Computed values

Pb₈Se₇Te [C2/m, No. 12], +1% (100) biaxial strain by r²SCAN -> average volume per atom 30 Å3/atom
ScGa3O6 [P-3m1], on the lattice of ScIn3O6 by HSEsol -> calculated E_g 2.2 eV
ZnIn₂Se₄ [Aem2, No. 39] by PET-OMAD-S+D3(BJ) (machine-learned potential) -> shear sound speed (polycrystalline) 1.925 km/s, Θ_D (elastic) 217.9 K
Ge₂SiN₄ [Pm, No. 6], +2% (001) biaxial strain by GGA-PBEsol -> conduction-band effective mass 0.32 m_e
MoRe [R3̄m, No. 166], P = 16 GPa by r²SCAN (remark: doubtful: it includes the strain energy of another functional's geometry) -> enthalpy difference with respect to the P3m1 structure -10.21 meV atom⁻¹
Ni₂MnIn [Pm3̄m, No. 221] by SevenNet-0 (machine-learned potential) -> shear sound speed (polycrystalline) 1.567 km/s, Θ_D (elastic) 219.5 K
BiGaTa2Se8 [P2] by PBE+D3(BJ) -> calculated E_g 0.0 eV
LiGaSiO₄ [I2₁2₁2₁, No. 24], P = 3 GPa by r²SCAN -> lattice parameter along the a axis 6.728 Å, unit-cell parameter b 6.410 Å, c lattice constant 6.692 Å, mass per unit volume 3.883 g cm⁻³, nearest-neighbor distance averaged over all atoms 1.702 Å, average distance from the Li site to its 4 nearest neighbors 1.903 Å
GeSi₂ [Cm, No. 8] by GFN1-xTB (tight binding) -> calculated E_g 0.3 eV
TiPtSi [F4̄3m, No. 216], +0.5% [001] uniaxial strain by GGA-PBE (remark: without LO-TO splitting) -> highest phonon wavenumber at q = 0 (without LO–TO splitting) 283 cm-1
HgZnSe₂ [P3m1, No. 156] by SevenNet-l3i5 (machine-learned potential) (remark: without LO-TO splitting) -> highest phonon wavenumber at q = 0 (without LO–TO splitting) 186 cm-1
Ba₂ZrTiO₆ [Fm3̄m, No. 225], P = 2.5 GPa by GGA-PBE -> average volume per atom 14 Å3/atom
tetragonal scheelite NaO₄I, +3% (001) biaxial strain by PET-OMAD-S+D3(BJ) (machine-learned potential) -> average volume per atom 14 Å3/atom [lab value: unstrained NaO4I (I41/a): volume = 14.18 Å³/atom (diffraction)]
MgCuZnO₃ [P3m1, No. 156] by GGA-PBE -> magnetization M 0.1 μB/atom
GaSe, freestanding sheet by DFT-LDA -> valence band maximum below the vacuum level 6.0 eV
Al2AsP [P3m1] by SevenNet-0 (machine-learned potential) -> average volume per atom 22 Å3/atom
antiperovskite Fe₃PdN, ε_biax = +3% in the (001) plane, all other strains zero by GGA-PBEsol -> DOS within ~0.2 eV of E_F 0.867 states/eV per atom, spin polarisation near the Fermi level -68.52 %, maximum spin magnetic moment on a single atom 2.657 Bohr magnetons, mean in-plane stress (negative in compression) 12.80 GPa
Zr₂HfO₆ [Immm, No. 71] by SevenNet-0 (machine-learned potential) -> average volume per atom 11 Å3/atom
GaAlS₃ [C2/m, No. 12] by GGA-PBE -> enthalpy of formation -0.8 eV atom⁻¹
hawleyite (CdS) by LAK (remark: without LO-TO splitting) -> highest phonon wavenumber at q = 0 (without LO–TO splitting) 229 cm-1 [lab value: CdS (F-43m): highest zone-centre phonon = 246 cm⁻¹ (film, 4.1 nm, 100 K, in situ resonant Raman)]
Rb₂CrGe₃O₉ [R3, No. 146] by PBE+U -> enthalpy of formation -2.1 eV atom⁻¹
ferroelectric LiNbO₃ [R3c, No. 161] by SevenNet-l3i5 (machine-learned potential) -> total energy with respect to the R3̄c structure -30.11 meV atom⁻¹
Ta₃VN₄O₄ [Cm, No. 8] by rSCAN (remark: doubtful) -> m_h* (harmonic average over directions) 1.392 m_e
W₂Mo [P3̄m1, No. 164], -1.5% (0001) biaxial strain by AM05 -> DOS within ~0.2 eV of E_F 0.483 states/eV per atom, average electron speed at the Fermi level 8.171 10⁵ m/s